DFT results

Sc-Hf-Zr-Ni compound Sc3HfZr2Ni6 (C2/m), +1% biaxial strain parallel to (001) by PET-MAD-S 1.6 (machine-learned potential) => average volume per atom 16.0 Å^3/atom
SrMgO2 (strontium magnesium oxide) (P3121) by vdW-DF3-opt2 => average volume per atom 15.4 Å^3/atom
δ-AuSn by GAM => average volume per atom 25.9 Å^3/atom [measured: volume 22.35 Å³/atom (diffraction)]
tellurium (P3121) by r2SCAN => average volume per atom 36.4 Å^3/atom [measured: volume 33.99 Å³/atom (diffraction)]
Cr7Ge (Pm-3), -1% biaxial strain in the (001) plane by PET-OMat-S (machine-learned potential) => average volume per atom 11.7 Å^3/atom
Mo-Rh compound MoRh (Cmmm) by r²SCAN+SOC => average volume per atom 14.5 Å^3/atom
Ta-Au compound TaAu3 (Pmmm) by PBEsol => average volume per atom 17.0 Å^3/atom
Mg-Ni-Rh compound Mg4NiRh (P2/m) by LDA => average volume per atom 16.1 Å^3/atom
VMoNbS6 (vanadium molybdenum niobium sulfide) (Cm), +2% biaxial strain parallel to (001) by HSE06+D3(BJ) => average volume per atom 17.3 Å^3/atom
HfMoSn2S8 (C2/m), -0.75% biaxial strain in the (010) plane by optB88-vdW => average volume per atom 23.0 Å^3/atom
Nb-Pt-Ni compound Nb2PtNi (Cmmm) by HSE06 => average volume per atom 15.0 Å^3/atom
Cu2HfAs2 (copper hafnium arsenide) (P-3m1) by r²SCAN+D3(BJ)+SOC => average volume per atom 16.6 Å^3/atom
CuMg2AlS4 (copper magnesium aluminum sulfide) (I-4) by AM05 => average volume per atom 20.3 Å^3/atom
GaAlTeS (P3m1) by LDA => average volume per atom 25.1 Å^3/atom
Rb2AgInCl6 double perovskite by vdW-DF2 => average volume per atom 30.4 Å^3/atom
L12 TiIr3, +1% biaxial strain parallel to (111) by MS2 => average volume per atom 14.3 Å^3/atom [measured: unstrained TiIr3 (Pm-3m): volume 14.36 Å³/atom (diffraction)]
Co-Al compound CoAl3 (P63/mmc) by EAM (force field) => average volume per atom 16.4 Å^3/atom
thallium hexafluorophosphate (R-3m) by LDA => average volume per atom 13.3 Å^3/atom [measured: TlPF6 (Pa-3): volume 15.64 Å³/atom (diffraction)]
TiNbNi2Zn2 (P-3m1), at 5 GPa by LDA => average volume per atom 12.4 Å^3/atom
Sr2PdPtGe6 (strontium palladium platinum germanide) (Amm2) by PBEsol => average volume per atom 20.2 Å^3/atom
low cristobalite (silica) by HSE06 => average volume per atom 15.2 Å^3/atom [measured: volume 14.27 Å³/atom (diffraction)]
Ba2TaO4 (barium tantalum oxide) (I4/mmm), 2 GPa by MACE-MPA-0 (machine-learned potential) => average volume per atom 16.5 Å^3/atom
monoclinic gallium oxide by PET-OMAD-S (machine-learned potential) => average volume per atom 10.6 Å^3/atom [measured: volume 10.44 Å³/atom (273 K, diffraction)]
Sc-Rh-Pt compound ScRhPt2 (P4/mmm), under uniaxial strain of +2% in the [100] direction by PET-OMat-S (machine-learned potential) => average volume per atom 15.8 Å^3/atom